{"formula": "C1 Li1", "sg": "Immm", "case": "under uniaxial strain of +3% in the [001] direction", "xc": "GW (G0W0 from PBE)", "calculated smallest direct gap [eV]": 5.514}
{"formula": "Au3Pd", "sg": "Pmmn", "experimental value": "Au3Pd (alloy, Fm-3m): formation enthalpy = -32 kJ/mol (298 K, direct reaction calorimetry)", "xc": "PET-MAD-S 1.6 (machine-learned potential)", "energy of formation [eV/atom]": -0.1}
{"formula": "O6 Ti1 W1 Zn1", "sg": "Cm", "case": "under uniaxial strain of +1% in the [100] direction", "xc": "DFT (LDA)", "lattice constant a [Å]": 9.591, "lattice constant b [Å]": 3.690, "lattice constant c [Å]": 6.357, "density [g/cm³]": 6.381, "mean distance to the nearest neighbour [Å]": 1.823, "shortest distance from O to its first shell of neighbours [Å]": 1.751}
{"formula": "Ca1 Ga1 O4 Y1", "sg": "I4mm", "xc": "MACE-MPA-0 (machine-learned potential)", "lowest optical phonon at the zone centre (negative if imaginary) [cm⁻¹]": -51.26}
{"formula": "C2 O6 Zr1", "sg": "C222", "xc": "MACE-MPA-0 (machine-learned potential)", "remark": "without LO-TO splitting", "top optical phonon [cm-1]": 1166}
{"formula": "Fe1 Sb1", "sg": "Cmcm", "case": "+1% biaxial strain parallel to (001)", "xc": "PET-OMat-S (machine-learned potential)", "volume [Å³/atom]": 18}
{"formula": "Al1 As1 B1 N1", "sg": "P-6m2", "xc": "PBE+D3(BJ)", "volume [Å³/atom]": 15}
{"formula": "ordered SnSe₁.₂₅S₀.₇₅", "sg": "Cm", "xc": "PBE+D3", "remark": "doubtful", "hole mass (harmonic mean over directions) [m_e]": 0.748}
{"formula": "Ge1 Ni3 Pd1 Si3", "sg": "Pm", "xc": "WC", "density of states within about 0.2 eV of the Fermi level [states/eV per atom]": 0.277}
{"formula": "Ti4MoN5", "sg": "C2/m", "case": "-2% biaxial strain in the (001) plane", "xc": "DFT-PBEsol", "lattice constant a [Å]": 9.726, "lattice constant b [Å]": 2.908, "lattice constant c [Å]": 7.445, "density [g/cm³]": 6.485, "mean distance to the nearest neighbour [Å]": 2.063, "shortest distance from Ti to its first shell of neighbours [Å]": 2.042}
{"formula": "Al1 B1 N3 Y1", "sg": "P3m1", "xc": "MACE-MPA-0 (machine-learned potential)", "volume [Å³/atom]": 12}
{"formula": "Al1 O3 Y1", "sg": "Imma", "case": "+1% biaxial strain parallel to (001)", "xc": "HSE06@PBE", "calculated smallest direct gap [eV]": 6.346}
{"formula": "Ge1 N4 Si1 Sn1", "sg": "Pm", "xc": "DFT-PBE", "mean electron mass [m_e]": 0.26}
{"formula": "goethite (HFeO2)", "sg": "Pnma", "case": "+2% biaxial strain in the (010) plane", "xc": "PBEsol+U", "net moment [μB/atom]": 0.0}
{"formula": "ordered Hf₀.₅Zr₀.₅Se₂", "case": "2D slab", "xc": "DFT (LDA)", "remark": "doubtful: the gap is so narrow that the bands may be inverted", "hole mass (harmonic mean over directions) [m_e]": 0.152}
{"formula": "K1 Li1 Se1", "sg": "P4/nmm", "case": "ε = +1.6% along [100], all other strain components zero", "xc": "DFT-PBEsol", "remark": "without LO-TO splitting", "top optical phonon [cm-1]": 364}
{"formula": "Cr3MnSi4", "sg": "R3", "case": "-0.8% biaxial strain in the (0001) plane", "xc": "DFT (LDA)", "remark": "doubtful", "largest spin moment on one atom [μB]": 0.186}
{"formula": "orthorhombic InS", "case": "initial structure: P21/c", "experimental value": "volume = 23.29 Å³/atom (diffraction)", "xc": "DFT-PBEsol", "volume [Å³/atom]": 23}
{"formula": "TiZr2O6", "sg": "Immm", "case": "at 7.5 GPa", "xc": "DFT (LDA)", "volume [Å³/atom]": 10}
{"formula": "Fe2 Ni1 Pt1", "sg": "Cmmm", "case": "+1.5% biaxial strain parallel to (010)", "xc": "EAM (force field)", "volume [Å³/atom]": 12}
{"formula": "LuMnSi3", "sg": "P63/mmc", "xc": "DFT-PBE", "lattice constant a [Å]": 5.770, "lattice constant c [Å]": 5.379}
{"formula": "Cu7 In1 O4", "sg": "C2/m", "case": "-3% biaxial strain parallel to (001)", "xc": "DFT-r2SCAN", "remark": "without LO-TO splitting", "top optical phonon [cm-1]": 669}
{"formula": "CsP4F13", "sg": "I-4", "case": "-2.25% uniaxial strain along [001]", "xc": "SevenNet-l3i5 (machine-learned potential)", "volume [Å³/atom]": 18}
{"formula": "Cu2 Pd1 Sn1", "sg": "P-6m2", "xc": "PET-OMat-S (machine-learned potential)", "remark": "without LO-TO splitting", "top optical phonon [cm-1]": 261}
{"formula": "ZnO", "sg": "F-43m", "experimental value": "ZnO (P63mc): volume = 11.90 Å³/atom (293 K, diffraction)", "xc": "DFT-PBE", "volume [Å³/atom]": 12}
{"formula": "Al1 As2 Ga2 P1", "sg": "I-4m2", "xc": "PET-MAD-S 1.6 (machine-learned potential)", "volume [Å³/atom]": 22}
{"formula": "Mg2 Pb1 Sr1", "sg": "P4/mmm", "xc": "DFT-r2SCAN", "energy of formation [eV/atom]": -0.1}
{"formula": "CoTi", "sg": "Pm-3m", "case": "on the lattice of CoAl", "xc": "WC", "density of states within about 0.2 eV of the Fermi level [states/eV per atom]": 1.184, "mean Fermi velocity [10⁵ m/s]": 3.637}
{"formula": "rutile WO₂", "sg": "P4₂/mnm", "xc": "DFT-PBEsol", "remark": "without LO-TO splitting", "top optical phonon [cm-1]": 735}
{"formula": "AgAuRe2O8", "sg": "I-4", "xc": "DFT-r2SCAN", "remark": "doubtful: it includes the strain energy of another functional's geometry", "energy of formation [eV/atom]": -1.2}
{"formula": "In4N3Cl3", "sg": "Cm", "case": "-0.5% biaxial strain in the (001) plane", "xc": "DFT-PBEsol", "longest distance from Cl to its first shell of neighbours [Å]": 2.817, "strain normal to the (001) plane [%]": 0.664}
{"formula": "F4 Mn1 Ni1", "sg": "Cmmm", "xc": "PET-OMat-S (machine-learned potential)", "remark": "not the ground state; without LO-TO splitting", "top optical phonon [cm-1]": 483}